Calculated properties

When Hf3PdCoCuAl3 (P-6, No. 174) is calculated with PET-OMat-S (machine-learned potential), the enthalpy of formation is -0.58 eV atom⁻¹.

As measured, unstrained Cu3AsS4 (Pmn21) has a volume of 18.37 Å³/atom (diffraction). When Cu3AsS4 (P-43m) (+1% uniaxial strain along [001]) is calculated with MS-B86bl, the V/N is 18.6 Å3/atom.

When BiP (C2/m, No. 12) (under an applied pressure of 0.5 GPa) is calculated with r²SCAN, the DOS within ~0.2 eV of EF is 0.231 states/eV per atom.

We ran PBEsol+D3 on Sr2Zn4GeSi3 (P-4m2) (+2% biaxial strain in the (001) plane, other dimensions held) and found that its DOS within ~0.2 eV of EF is 0.235 states/eV per atom.